DFT results

Within r²SCAN, Sc4FeCoSi4 in Cm is found to have a mean atomic volume of 16.2 A^3/atom.
GdNbVN4 in Cmc21 was studied in r²SCAN, where its mean atomic volume equals 11.3 A^3/atom.
Within r²SCAN+D4, H3OCl3 in Cm is found to have a mean atomic volume of 16.6 A^3/atom.
Within HSE06, ordered Mg0.75Cd0.25S in Pmn2_1 is found to have a mean atomic volume of 23.4 A^3/atom.
Tl5Nd3 in Cmcm was studied in GGA-PBE, where its mean atomic volume equals 29.1 A^3/atom.
orthorhombic perovskite MnCeO3 was studied in GGA-PBE, where its mean atomic volume equals 12.2 A^3/atom.
Pb8NbSe in P3m1 was studied in r²SCAN, where its mean atomic volume equals 28.6 A^3/atom.
IrSrP in P-6m2 was studied in r²SCAN+rVV10, where its mean atomic volume equals 21.4 A^3/atom.
Fe2LiF6 in P4_2/mnm was studied in r²SCAN+rVV10, where its mean atomic volume equals 10.8 A^3/atom. Measurements on Fe2LiF6 (P42nm) find a volume of 11.34 Å³/atom (diffraction).
Within r²SCAN, CsMn4As3 in P4/mmm is found to have a mean atomic volume of 23.8 A^3/atom.
Si2BON3 in Pmn21 was studied in r²SCAN, where its mean atomic volume equals 12.5 A^3/atom.
Within r²SCAN, BaFeO2 in P4/mmm is found to have a mean atomic volume of 15.6 A^3/atom.
Fr2TeAt6 in Fm-3m was studied in r²SCAN+rVV10, where its mean atomic volume equals 48.0 A^3/atom.
MoReC in P63mc was studied in GGA-PBE, where its mean atomic volume equals 12.0 A^3/atom.
Within r²SCAN+U, VZnBrCl3 in Pmc2_1 is found to have a mean atomic volume of 25.8 A^3/atom.
Within r²SCAN, U2SnN2 in I4/mmm is found to have a mean atomic volume of 19.3 A^3/atom.
Within r²SCAN, Fe2ScLiGe2 in Pmn2_1 is found to have a mean atomic volume of 16.0 A^3/atom.
Within r²SCAN, ordered Rb0.5K0.5CoO2 in I-4 is found to have a mean atomic volume of 15.3 A^3/atom.
ZrCs2Te3 in Cmcm was studied in GGA-PBE, where its mean atomic volume equals 46.8 A^3/atom.
Y4N2SeS2 in C2/m was studied in r²SCAN, where its mean atomic volume equals 21.9 A^3/atom.
Within r²SCAN, C15 ZrMo2 in Fd-3m is found to have a mean atomic volume of 18.3 A^3/atom. Measurements on it find a volume of 18.15 Å³/atom (diffraction).
CoNa2GeO4 in Pc was studied in GGA-PBE, where its mean atomic volume equals 13.8 A^3/atom. In experiments on it, the volume is 13.38 Å³/atom (diffraction).
Tl3LaBr6 in Pmc21 was studied in GGA-PBE, where its mean atomic volume equals 36.2 A^3/atom.
LaNaTe4 in P4/nbm was studied in r²SCAN, where its mean atomic volume equals 33.2 A^3/atom.